V4GaB (P4/mcc) by r²SCAN → density 6.469 g/cm³, mean distance to the nearest neighbour 2.260 Å, lattice constant a 5.575 Å, lattice constant c 4.697 Å, mean distance from the V site to its 2 nearest neighbours 2.243 Å
orthorhombic ordered Sn0.25Si0.25Ge0.5 (Amm2) by r²SCAN+rVV10 → volume 24.7 Å³ per atom
FeS (P-6m2), at 6 GPa by PBEsol (remark: not the ground state) → volume 12.1 Å³ per atom [experiment: FeS (P-62c) at ambient pressure: volume 15.10 Å³/atom (diffraction)]
rhombohedral AuCoS2 (R-3m) by MACE-MPA-0 (machine-learned potential) (remark: without LO-TO splitting) → top optical phonon 366 cm⁻¹
rhombohedral ordered Mg0.2Cd0.4Hg0.4Te (R3m) by PET-OMat-S+D3(BJ) (machine-learned potential) → energy of formation -0.33 eV per atom
cubic FeZn6 (Fm-3m), treated as non-magnetic by MS2 → density of states within about 0.4 eV of the Fermi level 0.432 states/eV per atom, energy relative to the ferromagnetic start 155.5 meV per Fe atom
hexagonal In2IrMg4Pd (P-6m2) by MACE-MPA-0 (machine-learned potential) (remark: without LO-TO splitting) → top optical phonon 287 cm⁻¹
hexagonal Ni9Pt (P-6m2), ferromagnetic by PBEsol → net moment 0.60 μB per atom